Computed values

DFT (PBEsol) predicts that a 2D sheet of TaS2 (biaxial strain ε∥ = +1.5%) has an average distance from each atom to its closest neighbor of 2.466 Å, a separation of the outermost nuclei along the surface normal of 3.022 Å, a shortest S nearest-neighbour distance of 2.466 Å and a distance from S to its farthest first-shell neighbor of 2.466 Å.
rSCAN predicts that GaBP2 [P-4m2] has an E_f of -0.27 eV/atom.
DFT (PBE) gives ordered BeSe0.75S0.25 [P-43m] ((111) biaxial strain, ε∥ = -3%, ε⊥ = 0) a minimum optical phonon frequency ω_min at the Γ point (imaginary modes negative) of 140.8 cm⁻¹ and a mean electronic dielectric constant ε∞ of 5.934.
WC predicts that Ba2ZrRuO6 [C2/m] (on the lattice of Sr2ZrRuO6) has an average DOS within approximately ±0.2 eV of the Fermi level of 0.255 states/eV per atom, a spin polarisation in the vicinity of the Fermi level of -88.88 % and a maximum local spin moment of 1.309 Bohr magnetons.
PBEsol+D3 gives SrMgSe2 [R-3m] (-1.5% (0001) biaxial strain) (remark: without LO-TO splitting) a maximum zone-center phonon frequency (no LO-TO splitting) of 271 cm⁻¹.
r2SCAN meta-GGA gives Cs4CdNi3F12 [R-3m] a cell volume per atom of 16.6 Å3/atom. In experiments on it, the volume is 16.70 Å³/atom (diffraction).
GLLB-SC gives wurtzite ZnS (+2% (10-10) biaxial strain) a theoretical E_gap of 3.23 eV. Measurements on unstrained ZnS (2H, P63mc) find a band gap of 3.91 eV (2 K, gap at Gamma).
DFT (PBE) gives Sr2TiSnO6 [Fm-3m] (at 4.5 GPa) a cell volume per atom of 12.7 Å3/atom.